compound	space group	system	method	result	expt.
PtPd9Sn2	P4/mmm, No. 123	-	DFT (r2SCAN)	DOS within ~0.4 eV of EF 0.840 states/eV per atom	-
chalcopyrite copper indium sulfide	-	Ge at the Cu position, 1 out of 8	hybrid DFT (HSE06)	calculated widest DOS gap near the Fermi level EF 0.928 eV; calculated E_gap (HOMO-LUMO) 0.000 eV	undoped CuInS2 (I-42d): band gap 1.5 eV (optical absorption and thermoreflectance)